DFT results

Q: What does r²SCAN+rVV10 give for the (11-20) surface plane of HfGeS3 [R3c]?
A: The surface energy is 0.61 J/m2.

Task: estimate the DFT (r2SCAN) result for the (111) surface of fluorite-type PtAl2 [Fm-3m].
Answer: work function 4.19 eV

Task: estimate the DFT (PBEsol) result for Pd4Au4Sb [I4/mmm].
Answer: bulk modulus 176 GPa

Task: estimate the hybrid DFT (HSE06) result for Cu2HgSiTe2Se2 [C2].
Answer: calculated band gap 0.84 eV

Task: estimate the DFT (r2SCAN) result for TiNb4MoAlSn [Pmm2].
Answer: shear modulus 49 GPa and Young's modulus 133 GPa

Task: estimate the DFT (r2SCAN) result for Y3InCN [P63mc].
Answer: shear modulus 53 GPa and Young's modulus 133 GPa

Q: What does hybrid DFT (HSE06) give for CaHf4TiCo4PtSb6 [P3m1] (temperature: 300) (remark: k-mesh untested)?
A: The lattice thermal conductivity in its best direction at 300 K by the Boltzmann equation in HSE06 is 8.25 W/(m K), the mean lattice thermal conductivity with one isotope of each element at 300 K by the Boltzmann equation in HSE06 is 6.37 W/(m K), the lattice thermal conductivity along a at 300 K by the Boltzmann equation in HSE06 is 8.25 W/(m K), the lattice thermal conductivity along b at 300 K by the Boltzmann equation in HSE06 is 8.25 W/(m K) and the lattice thermal conductivity along c at 300 K by the Boltzmann equation in HSE06 is 2.42 W/(m K).

Q: What does perturbation theory (r²SCAN+U) give for AgCu3O2 [I4132] (temperature: 600, bands: hse06, carriers: electrons, doping: 19)?
A: The electronic permittivity, as AMSET was given it is 6.6.

Task: estimate the DFT (r2SCAN) result for the (10-10) surface plane of Re2B [P63/mmc].
Answer: work function 5.08 eV

Q: What does DFT (r2SCAN) give for the (10-11) surface plane of VMo2 [P-3m1]?
A: The work function is 3.49 eV.

Q: What does hybrid DFT (HSE06) give for calcium pyrovanadate [C2/m]?
A: The calculated least direct gap is 4.94 eV.
As measured, Ca2V2O7 (P-1) has a band gap of 2.67 eV (powder, UV-visible absorption edge).

Task: estimate the r²SCAN+rVV10 result for CdGa6As4Se4 [P-42m].
Answer: net moment 0.00 μB/atom